Calculated properties

Crystal; Space group; System; Functional; Volume [Å³/atom]; measured
AlSb; F-43m; -; r2SCAN+D3(BJ); 29.1; volume 28.86 Å³/atom (diffraction)
Ga5AlN6 (gallium aluminum nitride); R3, rhombohedral; biaxially strained by -0.8% in the (0001) plane; PET-OMat-S (machine-learned potential); 11.4; -
ordered Hf0.75Zr0.25O2; P-4m2, tetragonal; biaxially strained by +1.5% in the (100) plane; PBEsol; 11.1; -
Mo2Al intermetallic; Fm-3m, cubic; -; PBE; 17.7; -
Mg2GeSiN4; I-4; -; PBE; 11.5; -
Si5Ge3Sn2; R3m; -; GFN1-xTB (tight binding); 24.3; -
Cd2HgF6 (cadmium mercury fluoride); P-3m1, trigonal; biaxially strained by +1.5% in the (0001) plane; PBEsol; 13.5; -
GeTiO4; P-4m2, tetragonal; -; AM05; 9.8; -
cubic niobium-tin; -; -; r2SCAN; 18.6; volume 18.49 Å³/atom (diffraction)
TiW6 intermetallic; Fmmm, orthorhombic; biaxially strained by +2.4% in the (001) plane; PET-OMAD-S (machine-learned potential); 16.1; -
Ni6SbSe2; I4mm; -; r2SCAN; 13.9; -
Mg2Cd4ZnS7 (magnesium cadmium zinc sulfide); R-3m, rhombohedral; biaxially strained by -2% in the (0001) plane; PET-OMAD-S (machine-learned potential); 18.1; -
ordered Ge0.5Si0.5O2; P21212, orthorhombic; -; rigid-ion Morse (force field); 8.9; -
SrAl2Si2 (strontium aluminum silicide); P-3m1, trigonal; -; r2SCAN; 22.6; -
VTiGe2Si2; F222; -; PET-OMat-S (machine-learned potential); 14.5; -
Ni2GaBi intermetallic; Pmn21, orthorhombic; uniaxially strained by +1.5% along [001]; SevenNet-l3i5 (machine-learned potential); 16.1; -